With DFT-PBE, we obtain for Cr2Fe6P3 (Pmmn) a maximum local spin moment of 2.060 μB. With PW91, we obtain for Cs4CrPtF12 (R-3m) a maximum local spin moment of 1.887 μB. Calculations on AgNiHfF7 (Cmcm) with PBE+U yield a maximum local spin moment of 1.860 μB. Calculations on Ag2FeNiO4 (C2/c) with DFT (r2SCAN) yield a maximum local spin moment of 4.020 μB. With DFT-PBE, we obtain for Cs3CuF5 (P4/mbm) (+1.5% [110] uniaxial strain) a maximum local spin moment of 0.665 μB, a total energy per atom referenced to zero strain of 0.222 meV atom⁻¹ and a σ_uniaxial (tensile > 0) of 0.358 GPa. With hybrid DFT (HSE06), we obtain for V2HfMoSe8 (Cmmm) a maximum local spin moment of 1.825 μB. With DFT-PBE, we obtain for VSe (vanadium(II) selenide) (Cmcm) a maximum local spin moment of 2.697 μB. Calculations on LiFe2CuO6 (R32) with DFT-PBE (remark: not the ground state) yield a maximum local spin moment of 2.021 μB. Calculations on a two-dimensional crystal of CdMnCl4 (+1.2% equibiaxial in-plane strain) with DFT (r2SCAN) yield a maximum local spin moment of 4.528 μB. Calculations on Mg3Mn2O7 (Cmc21) with DFT (r2SCAN) yield a maximum local spin moment of 2.900 μB. Calculations on rutile nickel difluoride (biaxially strained by -1.2% in the (001) plane) with DFT-PBEsol yield a maximum local spin moment of 1.613 μB, a total energy per atom referenced to zero strain of 2.091 meV atom⁻¹ and a mean biaxial stress (tension positive) of -2.136 GPa. As measured, unstrained NiF2 (tetragonal, P42/mnm) has an ordered moment of 2 μB (for Ni, 23 K). Calculations on Li4Fe3NiO8 (R-3m) with DFT (LDA) yield a maximum local spin moment of 0.975 μB. With DFT (LDA), we obtain for MnC2O6 (P21/c) (+2.4% biaxial strain in the (001) plane) a maximum local spin moment of 2.774 μB. Calculations on K3CoO3 (C2/m) with PBE+U yield a maximum local spin moment of 2.920 μB. Calculations on CuHgMnF6 (P-31c) with DFT (r2SCAN) yield a maximum local spin moment of 4.510 μB. With DFT-PBE, we obtain for CuMnSb (I-4m2) a maximum local spin moment of 3.914 μB. In experiments on CuMnSb (cubic half-Heusler, F-43m), the ordered moment is 3.9 μB (for Mn). Calculations on normal spinel ferrous orthotitanate with DFT-PBEsol yield a maximum local spin moment of 3.551 μB. Experiment gives Fe2TiO4 (phase not stated) an ordered moment of 4.2 μB (for Fe, 4.2 K). With PBE+U, we obtain for LiFeNbO4 (P4322) a maximum local spin moment of 3.720 μB. Calculations on MnZnOS (P3m1) (-2.25% [0001] uniaxial strain) with HSE03 yield a maximum local spin moment of 4.559 μB. With DFT (r2SCAN), we obtain for CdMn3Se4 (P3m1) (+2.4% biaxial strain in the (0001) plane, other dimensions held) a maximum local spin moment of 4.509 μB. With hybrid DFT (HSE06), we obtain for CrPtS4 (P2/m) a maximum local spin moment of 2.781 μB. With WC, we obtain for NiCdTi2O6 (R3) a maximum local spin moment of 1.517 μB. With hybrid DFT (HSE06), we obtain for TiV3O8 (Pmmm) a maximum local spin moment of 0.817 μB. Calculations on Ba2MnMoO6 (Fm-3m) (biaxially strained by +1.5% in the (001) plane) with hybrid DFT (HSE06) yield a maximum local spin moment of 4.443 μB. Measurements on unstrained Ba2MnMoO6 (Fm-3m) find an ordered moment of 3.87 μB (for Mn, 1.5 K, neutron powder diffraction).